First-principles data

Formula, Space group, Method, Result, experimental value
WO2, P42/mnm, r2SCAN+U, theoretical density 10.23 g cm⁻³; decomposition energy ΔEd (compound minus competing phases) -15 meV/atom; DOS at EF 0.05 per eV per atom, "WO2 (MoO2 type, monoclinic, P21/c): density = 10.82 g/cm³ (X-ray)"
AgCsSiCl6, P21, DFT (r2SCAN), net magnetization 0.00 μB/atom, -
VFe2Sb3O12, I41md, r2SCAN+U, E_form -1.83 eV per atom, -
Pt3NiY4, Pm, DFT (r2SCAN), shear modulus G 31 GPa; E-modulus 84 GPa, -
half-Heusler AgMgSb, -, DFT (r2SCAN), volume per atom 23.9 Å³/atom, AgMgSb (I-4c2): volume = 22.27 Å³/atom (diffraction)
Na2In3Pb, R-3m, DFT (r2SCAN), volume per atom 28.7 Å³/atom, -
wurtzite BeO, -, "r2SCAN, harmonic", "lowest optical phonon frequency ω_opt(Γ) in r2SCAN (< 0 if imaginary) 340 cm⁻¹; max. phonon frequency at q = 0 (r2SCAN, without NAC) 897 cm⁻¹; minimum r2SCAN phonon frequency at cell-doubling zone-boundary points (negative if imaginary) 240 cm⁻¹; largest imaginary phonon frequency (r2SCAN, given as negative, 0 if none) 0 cm⁻¹; highest lattice vibrational frequency from the r2SCAN meta-GGA 1112 cm⁻¹; r²SCAN mean phonon frequency 630 cm⁻¹", "highest zone-centre phonon = 1097 cm⁻¹ (bromellite, Raman)"
calcite-type AlBO3, R-3c, "diffusion Monte Carlo on cohesion (with LDA's fixed nodes, against r2SCAN)", ΔE_coh (DMC − DFT) -0.01 eV per atom, -
Y3SbSe6, P21/m, r2SCAN+rVV10, theoretical density 4.94 g cm⁻³; decomposition energy ΔEd (compound minus competing phases) 73 meV/atom; crystal binding energy relative to isolated atoms 4.85 eV per atom, -
low-cristobalite AlPO4, C2221, DFT (PBE), theoretical density 2.14 g cm⁻³; decomposition energy ΔEd (compound minus competing phases) -96 meV/atom; crystal binding energy relative to isolated atoms 5.86 eV per atom, "density = 2.28 g/cm³ (orthorhombic (pseudotetragonal), calculated from X-ray cell)"
Bi2LaNa3, P-3m1, DFT (r2SCAN), E_form -0.74 eV per atom, -
ZrCl3, Pmmn, PBE0, theoretical Eg^dir 2.11 eV; theoretical density 2.43 g cm⁻³, ZrCl3 (phase not stated): density = 3 g/cm³ (291 K)
CoGe, Pnma, DFT (r2SCAN), theoretical Eg^dir 0.21 eV, -
FeGdSi, P4/nmm, DFT (PBE), theoretical density 7.37 g cm⁻³; decomposition energy ΔEd (compound minus competing phases) -49 meV/atom; crystal binding energy relative to isolated atoms 5.01 eV per atom; DOS at EF 0.61 per eV per atom, -
RuWB4, Pmmn, DFT (PBE), volume per atom 9.2 Å³/atom, -
ZnLaLiAs2, P3m1, r2SCAN+rVV10, theoretical bandgap energy 0.89 eV, -
Co3Fe2Mn, P-3m1, DFT (r2SCAN), maximum on-site magnetic moment 3.26 μ_B; saturation magnetisation μ_0M_s 2.37 T; unsigned degree of spin polarisation at EF 78 %; FM stabilisation energy against the most favourable competing order 210 meV per magnetic atom, -
Ca5Ti5Ge2F38, P-1, r2SCAN+U, E_form -3.64 eV per atom, -
dolomite-type BaSnB2O6, -, DFT (r2SCAN), theoretical density 4.80 g cm⁻³; decomposition energy ΔEd (compound minus competing phases) -22 meV/atom; crystal binding energy relative to isolated atoms 6.08 eV per atom, -
FeBiO3, P213, r2SCAN+U, bulk modulus B 100 GPa, "FeBiO3 (R3c): bulk modulus = 100 GPa (powder, synchrotron XRD in a diamond anvil cell at room temperature)"
Pb4S3I2, R-3m, vdW-DF-cx, E_form -0.58 eV per atom, -
Ti2RuZn, Fm-3m, DFT (r2SCAN), E_form -0.43 eV per atom, -
Ni3O6H2, P-1, DFT (r2SCAN), E_form -0.98 eV per atom, -
Ca2WPN5, Cc, G0W0 from r2SCAN, "theoretical direct–fundamental quasiparticle gap difference (G₀W₀, electron–hole interaction neglected) 0.14 eV", -
RbAlC2O6, R-3m, r2SCAN+rVV10, bulk modulus B 74 GPa, -
EuCrO2, P4/mmm, DFT (r2SCAN), net magnetization 0.00 μB/atom, -
Hf7O4N6Cl2, P-3m1, DFT (PBE), volume per atom 14.1 Å³/atom, -
BiAuBa2, Fm-3m, DFT (PBE), theoretical density 7.67 g cm⁻³; decomposition energy ΔEd (compound minus competing phases) -12 meV/atom; crystal binding energy relative to isolated atoms 3.23 eV per atom, -
CrF2, R-3, r2SCAN+U+rVV10, net magnetization 0.00 μB/atom, -
RhScLu2C4, C2/m, DFT (r2SCAN), net magnetization 0.00 μB/atom, -
TlKCl4, I41/a, DFT (PBE), theoretical Eg^dir 2.29 eV, -
SbOF, Aem2, DFT (PBE), E_form -1.74 eV per atom, -